First-principles data

## ordered Ge0.5Sn2.5N4 in Pm, #6
HSE06@PBE results
calculated minimum direct band gap: 1.217 eV

## Cs2ZnSeSO6 in R-3m, #166, +0.5% equibiaxial strain in (0001)
DFT (PBEsol) results
calculated minimum direct band gap: 3.585 eV

## Li2ZrF6 in P-31m, #162, (0001) in-plane biaxial strain of +1%, no out-of-plane cell relaxation
PBE0@PBE results
calculated minimum direct band gap: 10.41 eV

## Cs2RbI3 in I4/mmm
GW (G0W0@PBE) results
calculated minimum direct band gap: 6.066 eV

## ordered Zr0.25Ti0.75O2 in P-4m2, #115, -1.5% strain applied along the [001] axis
DFT (PBEsol) results
calculated minimum direct band gap: 2.135 eV

## MgCdSSe in Pmm2, #25, -1% equibiaxial strain in (001)
DFT (PBEsol) results
calculated minimum direct band gap: 1.570 eV

## ordered Ga0.75Al0.25N in Cm, #8, +1% equibiaxial strain in (100)
HSE06@PBE results
calculated minimum direct band gap: 3.335 eV
observed: Ga0.75Al0.25N (alloy, P63mc): band gap 3.95 eV (film, 106 nm, 300 K, spectroscopic ellipsometry)

## SbBN2 in P-3m1
HSE06@PBE results
calculated minimum direct band gap: 2.712 eV

## CaSrSn2O6 in P4/mmm
HSE06@PBE results
calculated minimum direct band gap: 3.410 eV

## CsSrCl3 in P1, #1, [100]–[010] shear strain: +1.5%
DFT-LDA results
calculated minimum direct band gap: 4.745 eV

## ScInO3 in P63/mmc
HSEsol results
calculated minimum direct band gap: 3.599 eV

## 3R-MoSe2 in R3m
GLLB-SC results
calculated minimum direct band gap: 1.872 eV
observed: MoSe2 (2H, P63/mmc): smallest direct gap 1.6 eV

## WRuO4 in P-42_1m, #113
DFT (PBEsol) results
remark: doubtful: the gap is so narrow that the bands may be crossed or inverted
calculated minimum direct band gap: 0.085 eV

## BaSrTi2O6 in Fm-3m, #225, [001]–[110] shear strain: +1.12%
HSE03 results
calculated minimum direct band gap: 2.873 eV
observed: BaSrTi2O6 (alloy, Pm-3m): smallest direct gap 3.96 eV (film, optical transmittance)

## SnSc2Te4 in R-3m, #166
DFT-LDA results
remark: doubtful: the gap is so narrow that the bands may be crossed or inverted
calculated minimum direct band gap: 0.573 eV

## B1 LiF
MS2 results
calculated minimum direct band gap: 9.627 eV
observed: band gap 13.6 eV (direct, at zone centre)